Within LAK, a sheet of AlCl3 is found to have an ionization potential of 8.42 eV.
A two-dimensional (2D) nanosheet of Ga₂TeSe (R3m) (3 layers thick) was studied in PBE+D3(BJ) (remark: doubtful), where its ionization potential equals 5.43 eV.
the ferroelectric lithium metatantalate(11-20) surface (5.1 Å thick) was studied in PBEsol, where its ionization potential equals 6.35 eV.
the Sc₃In₂N₅(100) surface (C2/m) (14.0 Å thick) was studied in LDA, where its ionization potential equals 3.91 eV.
Experiment gives GaS (P63/mmc) an ionisation energy of 6.5 eV (ultraviolet photoemission in ultrahigh vacuum). Within r2SCAN+rVV10, a sheet of GaS (P-6m2) (2 layers) is found to have an ionization potential of 6.19 eV.
Measurements on AlAs (F-43m) find an ionisation energy of 6 eV. Within LDA, the (110) surface of zinc-blende AlAs (F-43m) (6.1 Å film) is found to have an ionization potential of 5.54 eV.
Within PBE, the hexagonal-diamond germanium(10-10) surface (P6₃/mmc) (6.9-Å-thick slab passivated with hydrogen) is found to have an ionization potential of 3.96 eV.
Experiment gives GeSe (orthorhombic layered, Pnma) an ionisation energy of 5.48 eV (XPS). A sheet of rhombohedral GeSe (R3m) (2 layers) was studied in HSE06 (remark: doubtful), where its ionization potential equals 5.85 eV.
the CdZn₃O₄(11-20) surface (P3m1) (4.9 Å thick) was studied in r2SCAN, where its ionization potential equals 6.04 eV.
Within PBE, the lithium bismuthate(11-20) surface (R-3c) (10.9 Å thick) is found to have an ionization potential of 7.31 eV.
Within PBE, the (100) surface of orthorhombic MgGeN2 (Pna21) (13.7 Å film) is found to have an ionization potential of 4.82 eV.
Within PBEsol, the (100) surface of Na3VO4 (I-42m) (10.0 Å film) is found to have an ionization potential of 5.32 eV.
the magnesium metavanadate(010) surface (C2/m) (3.5 Å thick) was studied in PBEsol, where its ionization potential equals 7.42 eV.
A thin (0001)-oriented layer of magnesium titanium trioxide (around 9 angstroms thick, outermost magnesium swapped out for tin) was studied in PBEsol, where its ionization potential equals 5.84 eV.
Within PBEsol, the orthorhombic indium(II) sulfide(001) surface (Pnnm) (3.9 Å thick) is found to have an ionization potential of 5.56 eV.
A sheet of Sn2S3Se (Cm) (2 layers) was studied in PBE+D3(BJ), where its ionization potential equals 6.21 eV.
the YScN₂(110) surface (P4/mmm) (4.7 Å thick) was studied in LDA, where its ionization potential equals 3.17 eV.
A (001) film of TiO2 (about 9 Å thick, with Se for the outermost O) was studied in RPBE, where its ionization potential equals 6.49 eV.
Within HSE06@PBE, the (100) surface of In2AlAs3 (I-4m2) (6.3 Å film) is found to have an ionization potential of 5.33 eV.
the Ga₃PSb₂(100) surface (I-4m2) (6.3 Å thick) was studied in HSE06 (remark: doubtful: the step to a band edge, which was taken from another method's bands, may not hold here), where its ionization potential equals 4.98 eV.
A two-dimensional (2D) nanosheet of PbSiN₂ (P3m1) (layer count 1) was studied in SCAN (remark: doubtful), where its ionization potential equals 6.21 eV.
As measured, AlN (P63mc) has an ionisation energy of 9.5 eV (air-exposed epitaxial film, unchanged after sputter and anneal, synchrotron ARUPS). the aluminium nitride(11-20) surface (9.4 Å thick) was studied in PBE+D3, where its ionization potential equals 5.83 eV.
Within PBEsol, the (010) surface of HfZrO4 (P21/m) (5.4 Å film) is found to have an ionization potential of 5.20 eV.
Within PBE+D3(BJ), a two-dimensional (2D) nanosheet of aluminium tribromide (C2/m) (layer count 1) is found to have an ionization potential of 7.01 eV.